## Ga3PAs2 (No. 156)
PET-OMat-S (machine-learned potential) results
bulk modulus: 64 GPa

## 2H-MoTe2 (P63/mmc)
rev-vdW-DF2 results
elastic modulus C33: 46.79 GPa
elastic modulus C44: 20.70 GPa
Poisson's ratio (Hill): 0.193
measured: C33 = 54 GPa (Raman interlayer breathing mode frequencies), C44 = 25 GPa (Raman interlayer shear mode frequencies)